vdW-DF run on CoSbO4 (1 1 0) (space group Imma, orthorhombic), thickness t = 6.3 Å finished: E_vac − E_VBM = 6.02 eV
vdW-DF-cx run on 1T-platinum diselenide (space group P-3m1, trigonal), 2D sheet, 2-layer stack finished: theoretical band gap = 0.19 eV [experiment: PtSe2 (1T bilayer, P-3m1): band gap = 0.62 eV (few layers, film, 2 layers, scanning tunneling spectroscopy)]
PBE run on ordered WGe0.5Si1.5 (space group Imma, orthorhombic) finished: N(E) within ~0.4 eV of E_F = 0.173 states/eV per atom
LDA run on MoSi2 (molybdenum disilicide) (space group Fmmm, orthorhombic), at a (110) biaxial strain of +0.75% finished: N(E) within ~0.4 eV of E_F = 0.139 states/eV per atom
B3LYP run on cubic BaZrO3 (space group Pm-3m), N substituting for O, 16.7% N (remark: doubtful: the cell's symmetry or starting geometry may have kept it from a lower structure) finished: theoretical electronic gap between occupied and empty levels = 0.000 eV
PBEsol run on iron nickel selenide FeNiSe2 (space group P-3m1, trigonal) finished: lowest zone-center optical phonon frequency (negative if imaginary) = 74.96 cm⁻¹
r2SCAN run on As4 Ge3 (space group I-43d, no. 220), Ce on the Ge site, 1 out of 12 finished: average of the 4 shortest interatomic distances from the doping site = 2.884 Å, lattice volume change on a per-atom basis = 2.080 %
r2SCAN run on ordered Ge0.5Si0.5O2 (space group C2221, orthorhombic), neutral O vacancy defect (Vac_O) (site 1 of 2), pure-element reservoirs, 24-atom supercell (remark: doubtful: it includes the strain energy of another functional's geometry) finished: E_f = 4.19 eV
rev-vdW-DF2 run on SnBi2Se2Te2 (space group R3m, rhombohedral) finished: volume = 31.1 Å^3/atom
PBE run on intermetallic LiYGa4 (space group P-6m2, hexagonal), substitutional Hf on the Y site (Hf_Y), Hf doping level: 25% (remark: doubtful) finished: N(E) within ~0.4 eV of E_F = 0.228 states/eV per atom
PBE run on cobalt nickel silicide Co2NiSi6 (space group I4/mmm, tetragonal), (1 0 1) face, thickness t = 7.4 Å finished: N(E) within ~0.2 eV of E_F = 0.456 states/eV per atom
PW91 run on ordered Hf0.5Zr0.25Ti0.25O2 (space group I-42m, tetragonal), neutral Hf vacancy defect (Vac_Hf), pure-element reservoirs, 24-atom supercell (remark: doubtful: it includes the strain energy of another functional's geometry) finished: E_f = 16.14 eV
PBEsol run on ordered Al0.25Ga0.75As0.5P0.5 (space group Cmm2, orthorhombic) finished: calculated density = 4.340 g/cm³, average distance from each atom to its closest neighbor = 2.391 Å, lattice parameter along the a axis = 7.850 Å, length of lattice vector b = 7.855 Å, unit-cell edge length c = 5.559 Å, mean bond length at the P site for 4-fold coordination = 2.376 Å
PBE run on ordered TaAs0.5P0.5 (1 0 0) (space group Imm2, orthorhombic), thickness t = 8.4 Å (remark: doubtful: it includes the strain energy of another functional's geometry) finished: surface formation energy = 2.45 J/m^2
SevenNet-l3i5 (machine-learned potential) run on SnGe2N4 (space group P21/m) finished: B_0 = 146 GPa
PET-OMAD-S (machine-learned potential) run on V10B4PbSi (space group I422) finished: volume = 11.7 Å^3/atom